First-principles data

## Mo4C3Si in Pmm2, neutral N interstitial, 32-atom cell, from the pure elements
hybrid DFT (HSE06) results
remark: doubtful: it includes the strain energy of another functional's geometry
defect formation energy: 1.64 eV

## (11-20) BaCu surface in R-3m, 6.6 Å film
DFT (PBEsol) results
work function: 2.59 eV
expt.: BaCu (P63/mmc): work function 2.5 eV

## SnGe2As4 in P-42m, In-on-Ge substitution, 1 in 8
DFT (r2SCAN) results
remark: doubtful
substitution energy: -0.05 eV

## ordered Sr4As0.5P2.5 in I-4
DFT (r2SCAN) results
density of states within about 0.4 eV of the Fermi level: 0.856 states/eV per atom

## FeNb2Te6 in C2/m
r2SCAN+rVV10 results
density of states within about 0.4 eV of the Fermi level: 0.381 states/eV per atom
spin polarisation near the Fermi level: -0.75 %
largest spin moment on one atom: 2.849 μB

## (010) VMo3 surface in Immm, 8.7 Å film
DFT (PBEsol) results
remark: doubtful
density of states within about 0.2 eV of the Fermi level: 0.776 states/eV per atom

## (110) Zn2CdO3 surface in Cmc21, 10.1 Å film
GLLB-SC results
calculated smallest direct gap: 2.268 eV

## Ba3Zn2P4 in C2/m, In substituting for Zn, 1 in 8
vdW-DF-cx results
remark: doubtful: it includes the strain energy of another functional's geometry
substitution energy: 0.32 eV

## BeCd2SeTe2 in Imm2, (010) surface, 6.4 Å film
TASK results
ionization potential: 5.12 eV

## Au4Li3 in Immm
hybrid DFT (HSE06) results
calculated band gap: 0.00 eV

## RuRh3 in I4/mmm, neutral Ru-on-Rh antisite (site 1 of 2), 32-atom cell, Rh-rich
PET-OMAD-S (machine-learned potential) results
defect formation energy: 0.01 eV

## Ba2NiB2O6 in C2/m, (010) surface, 7.9 Å film
hybrid DFT (HSE06) results
largest spin moment on one atom: 1.772 μB

## Sr2IrAuIn4 in Pm
r2SCAN+SOC results
density of states within about 0.4 eV of the Fermi level: 0.448 states/eV per atom

## ordered Zr0.75Ti0.25N in Cmmm, neutral vacancy on the Ti sublattice, 32-atom cell
OFR2 results
density of states within about 0.4 eV of the Fermi level: 0.321 states/eV per atom

## RhPtNi2 in P4mm
PET-OMat-S (machine-learned potential) results
remark: without LO-TO splitting
top optical phonon: 250 cm⁻¹

## TiSn2Pt2Se10, sheet
HSE12+SOC results
calculated widest gap near the Fermi level: 1.109 eV
calculated gap between filled and empty levels: 1.109 eV

## VS2N3Br2 in P-1, neutral vacancy on the Br sublattice (1-fold site), 32-atom cell
TASK results
net spin moment of the cell: 1 μB
largest spin moment on one atom: 1.376 μB

## laitakarite (Bi4Se3) in R-3m, O substituting for Se (3-fold site), 1 in 12
vdW-DF2 results
calculated gap between filled and empty levels: 0.000 eV

## K4NaLiP2 in C2/m
DFT (r2SCAN) results
remark: doubtful: the cell and its end members may not have kept one structure
energy of mixing from K2NaP and K2LiP in the P63/mmc structure: 5.157 meV/atom

## TeSe2O6 in P21/c
mBEEF results
remark: doubtful: it includes the strain energy of another functional's geometry
energy of formation: -0.93 eV per atom

## YbPdPb in P-62m
DFT (PBEsol) results
remark: doubtful: the average over energy may be far from the value at the Fermi level itself, and can even change the other way
density of states within about 0.4 eV of the Fermi level: 4.259 states/eV per atom

## ScInN2 in C2/c, Si substituting for N (next to 3 In and 3 Sc), 1 in 16
DFT (PBEsol) results
substitution energy: 5.47 eV

## (100) SrCuZnGe2 surface in P4/nmm, 8.6 Å film
HSE03 results
remark: doubtful: it includes the strain energy of another functional's geometry
surface energy: 0.81 J/m²

## WMoS2Se2 in P-6m2, Cr-on-W substitution (next to 6 S), 1 in 6
MS-B86bl results
remark: doubtful: it includes the strain energy of another functional's geometry
substitution energy: 0.91 eV

## (001) IrBiTe surface in P213, 6.5 Å film
r2SCAN+SOC results
electron affinity: 4.31 eV

## SrMg5 in P6/mmm, neutral antisite Mg on the Sr sublattice, 72-atom cell
DFT (PBEsol) results
density of states within about 0.4 eV of the Fermi level: 0.583 states/eV per atom

## Ga2GeS in I-42d
optB88-vdW results
volume: 23.7 Å³ per atom

## PtSTe in Pm, Bi-on-Te substitution (site 1 of 4), 1 in 8
HSE06+D3(BJ) results
substitution energy: 0.06 eV

## (100) NbRhPtCu surface in I-4m2, 5.9 Å film
PET-MAD-S 1.6 (machine-learned potential) results
surface energy: 2.57 J/m²

## Nb2WMo2S10 in Cm, sheet, 2 layers
rVV10 results
work function: 6.05 eV

## ordered Hg0.5Zn0.5Se in I-42d, Cu-on-Hg substitution, 1 in 10
r2SCAN+SOC results
substitution energy: 0.61 eV

## FePd3Cu in Cmcm, (100) surface, 3.9 Å film
DFT (r2SCAN) results
mean distance to the nearest neighbour: 2.512 Å
distance between the film's outermost nuclei: 2.167 Å
shortest distance between two atoms: 2.452 Å